DFT results

crystal & symmetry & case & method & remark & result & lab value \\
\hline
YGaH6 & R-3m & on the lattice of YRhH6 & GAM & - & D(E) averaged from about 0.2 eV below to about 0.2 eV above E_F 0.066 states/eV per atom & - \\
Ta₂CrIr & P4/mmm & ε_biax = -3.6% in the (001) plane & r2SCAN & - & strain perpendicular to the (001) plane 4.657 % & - \\
SrTa2S5O & Cm & - & HSE06 & - & formation enthalpy -1.59 eV/atom & - \\
SrCaI₄ & P2/m & - & rVV10 & - & mean atomic volume 42.4 Å³ per atom & - \\
15R-zinc sulphide & R3m & ε_biax = +4.5% in the (0001) plane & PBEsol & - & wavenumber of the lowest-lying optical phonon at the Brillouin zone centre (negative if imaginary) 49.14 cm^-1 & - \\
ZrRuSn & P-62m & keeping the ZrRuAl lattice & AM05 & - & D(E) averaged from about 0.2 eV below to about 0.2 eV above E_F 0.679 states/eV per atom; spin polarization around the Fermi energy 1.72 %; largest atomic spin magnetic moment 0.078 μ_B & - \\
SrZnPt₂Sn & I-4m2 & - & r2SCAN & - & density 10.24 g/cm3; mean nearest-neighbour (NN) spacing 2.788 Å; a-axis lattice constant 4.334 Å; c lattice constant 11.43 Å; average distance from the Zn site to its 4 nearest neighbors 2.650 Å & - \\
Sr₅MgO₆ & C2/m & +3% (100) biaxial strain, out-of-plane dimension fixed & HSE06+BSE & - & real part of the complex refractive index at 589 nm with excitonic effects 2.026 & - \\
zinc blende SiGe & - & ε_biax = +1.2% in the (111) plane & LC-ωPBE & - & calculated minimum direct band gap 7.582 eV; E(ε) − E(0) 4.618 meV/atom; average in-plane stress (σ_xx + σ_yy)/2 (tensile > 0) 2.937 GPa & - \\
VIrSn & F-43m & - & HSE06 & - & calculated minimum direct band gap 1.725 eV; orientationally averaged effective hole mass (harmonic average) 0.749 m₀ & - \\
CaLa3Cd4Si4 & C2/m & - & r2SCAN & - & formation enthalpy -0.51 eV/atom & - \\
Ba2SrSO6 & Fm-3m & at 1.5 GPa & PET-MAD-S 1.6 (machine-learned potential) & - & mean atomic volume 13.5 Å³ per atom & - \\
Li₂CdGeSe₂Te₂ & Fmm2 & ε_biax = +1% in the (010) plane & PBEsol & - & E(ε) − E(0) 0.951 meV/atom; average in-plane stress (σ_xx + σ_yy)/2 (tensile > 0) 0.562 GPa & - \\
Ca₂MgAl₂Se₆ & P1 & - & rSCAN & doubtful: it includes the strain energy of another functional's geometry & formation enthalpy -1.43 eV/atom & - \\
Li₂TiCrS₄ & P2/m & - & optB86b-vdW & doubtful & D(E) averaged from about 0.2 eV below to about 0.2 eV above E_F 0.480 states/eV per atom; spin polarization around the Fermi energy -48.81 %; largest atomic spin magnetic moment 2.747 μ_B & - \\
Cs₂TlPO₄ & Imm2 & - & r2SCAN+D3(BJ)-ATM & - & mean atomic volume 21.1 Å³ per atom & - \\
Hg4SSe2Te & P-4m2 & - & PBEsol & - & B_0 51 GPa & - \\
BaMgAsH & P3m1 & - & PET-OMat-S (machine-learned potential) & - & c44 31.07 GPa; Poisson's ratio (Hill) 0.219; v_L (polycrystal) 3.979 km/s; transverse acoustic velocity v_T in polycrystalline form 2.386 km/s; Θ_D (elastic) 277.0 K & - \\
AgIn₂NiBiSb & C2 & 8 GPa & MACE-MPA-0 (machine-learned potential) & - & wavenumber of the lowest-lying optical phonon at the Brillouin zone centre (negative if imaginary) 32.80 cm^-1 & - \\
Ni₂CuAl & Pmmm & - & WC & - & D(E) averaged from about 0.2 eV below to about 0.2 eV above E_F 0.359 states/eV per atom; Fermi velocity averaged over the Fermi surface 5.268 10⁵ m/s & - \\
Sr2SeH2 & I4/mmm & - & PBEsol & - & wavenumber of the lowest-lying optical phonon at the Brillouin zone centre (negative if imaginary) 99.52 cm^-1; mean electronic dielectric constant ε_∞ 5.226; mean long-wavelength refractive index 2.286; birefringence Δn (n_e − n_o) 0.019 & - \\
Rb₂TeO₃ (rubidium tellurite) & P321 & - & PET-OMAD-S (machine-learned potential) & - & mean atomic volume 23.0 Å³ per atom & Rb2TeO3 (C2/m): volume 22.73 Å³/atom (diffraction) \\
Ba₈PdPtP₂ & C2/m & - & r2SCAN & - & density 4.124 g/cm3; mean nearest-neighbour (NN) spacing 3.143 Å; a-axis lattice constant 15.80 Å; b 9.261 Å; c lattice constant 11.25 Å; conventional unit cell angle β 134.3 deg & - \\
Lu4PAsBiSb & P2/m & on the lattice of Sc4PAsBiSb & r2SCAN+SOC & - & D(E) averaged from about 0.2 eV below to about 0.2 eV above E_F 0.163 states/eV per atom & - \\